Computed values

K3NbO8 in I-42m, +2% biaxial strain in the (110) plane
functional: DFT (PBEsol)
unit cell dimension a: 6.806 Å
lattice parameter c: 7.920 Å
theoretical density: 3.064 g/cc
average nearest-neighbor distance: 1.828 Å
smallest first-neighbour distance of oxygen: 1.487 Å
largest O–ligand distance in the first coordination shell: 1.489 Å
lab value: unstrained K3NbO8 (I-42m): a = 6.803 Å (powder X-ray diffraction)

TaV2MoCN3 in P3m1
functional: DFT (PBE)
unit cell dimension a: 2.849 Å
lattice parameter c: 11.09 Å
theoretical density: 9.219 g/cc
average nearest-neighbor distance: 2.119 Å
smallest first-neighbour distance of molybdenum: 2.169 Å
largest Mo–ligand distance in the first coordination shell: 2.201 Å

Y3Sc4InN8 in Pm, at 3 GPa
functional: DFT (PBE)
unit cell dimension a: 5.746 Å
b-axis length: 3.306 Å
lattice parameter c: 10.90 Å
theoretical density: 5.482 g/cc
average nearest-neighbor distance: 2.279 Å
smallest first-neighbour distance of scandium: 2.214 Å

WS2 in P63/mmc, +0.8% biaxial strain in the (0001) plane
functional: PBE+D3(BJ)
unit cell dimension a: 3.179 Å
lattice parameter c: 12.10 Å
theoretical density: 7.776 g/cc
average nearest-neighbor distance: 2.413 Å
smallest first-neighbour distance of sulfur: 2.413 Å
largest S–ligand distance in the first coordination shell: 2.413 Å
lab value: unstrained WS2 (2H, P63/mmc): a = 3.15, c = 12.27 Å; unstrained WS2 (tungstenite, hexagonal, P63/mmc): density = 7.5 g/cm³ (283 K)

FeNiHf2O6 in R3, +3% biaxial strain in the (0001) plane
functional: DFT (PBEsol)
unit cell dimension a: 5.464 Å
lattice parameter c: 13.37 Å
theoretical density: 8.178 g/cc
average nearest-neighbor distance: 2.068 Å
smallest first-neighbour distance of nickel: 2.133 Å
largest Ni–ligand distance in the first coordination shell: 2.156 Å

CoNiAu2Sn4 in C2/m, -3% biaxial strain in the (001) plane
functional: DFT (r2SCAN)
unit cell dimension a: 12.36 Å
b-axis length: 3.997 Å
lattice parameter c: 7.310 Å
theoretical density: 10.78 g/cc
average nearest-neighbor distance: 2.573 Å
smallest first-neighbour distance of cobalt: 2.562 Å

ordered Sc0.5Al0.5N in P4/mmm, at 6 GPa
functional: DFT (PBE)
unit cell dimension a: 3.036 Å
lattice parameter c: 4.312 Å
theoretical density: 4.176 g/cc
average nearest-neighbor distance: 2.147 Å
average distance from the Al site to its 6 nearest neighbors: 2.150 Å

BaVSi2O7 in Cmcm
functional: PBE+U
unit cell dimension a: 5.423 Å
b-axis length: 15.47 Å
lattice parameter c: 7.176 Å

Eu2Os3Tl10 in P4/mbm
functional: PBE+U
unit cell dimension a: 10.42 Å
lattice parameter c: 6.784 Å

AlB3N3P in Cm, +1% biaxial strain in the (001) plane
functional: DFT (PBEsol)
unit cell dimension a: 12.34 Å
b-axis length: 2.816 Å
lattice parameter c: 4.873 Å
theoretical density: 2.740 g/cc
average nearest-neighbor distance: 1.578 Å
smallest first-neighbour distance of nitrogen: 1.395 Å

β-CuCl
functional: DFT (PBEsol)
unit cell dimension a: 3.719 Å
lattice parameter c: 6.195 Å
theoretical density: 4.431 g/cc
average nearest-neighbor distance: 2.274 Å
smallest first-neighbour distance of chlorine: 2.274 Å
largest Cl–ligand distance in the first coordination shell: 2.299 Å
lab value: a = 3.91, c = 6.42 Å (wurtzite, 298 K); CuCl (nantokite, F-43m): density = 4.14 g/cm³ (measured specific gravity)

ordered W0.5Mo0.5O3 in P4/n
functional: DFT (PBEsol)
unit cell dimension a: 5.211 Å
lattice parameter c: 7.941 Å
theoretical density: 5.788 g/cc
average nearest-neighbor distance: 1.816 Å
smallest first-neighbour distance of molybdenum: 1.731 Å
largest Mo–ligand distance in the first coordination shell: 1.891 Å

ordered Si1.5Ge0.5C in P3m1
functional: rev-vdW-DF2
unit cell dimension a: 3.031 Å
lattice parameter c: 21.10 Å
theoretical density: 3.580 g/cc
average nearest-neighbor distance: 1.981 Å

Zn2SO4 in P2/c, +0.75% biaxial strain in the (001) plane
functional: PBE+D3(BJ)
unit cell dimension a: 5.559 Å
b-axis length: 4.436 Å
lattice parameter c: 8.121 Å
theoretical density: 3.773 g/cc
average nearest-neighbor distance: 1.666 Å
smallest first-neighbour distance of oxygen: 1.477 Å

KLiAgI3 in Pmm2
functional: DFT (PBEsol)
unit cell dimension a: 4.379 Å
b-axis length: 4.412 Å
lattice parameter c: 10.71 Å
theoretical density: 4.290 g/cc
average nearest-neighbor distance: 2.909 Å

TiSi3C4 in P3m1
functional: DFT (LDA)
unit cell dimension a: 3.120 Å
lattice parameter c: 10.25 Å
theoretical density: 3.462 g/cc
average nearest-neighbor distance: 1.892 Å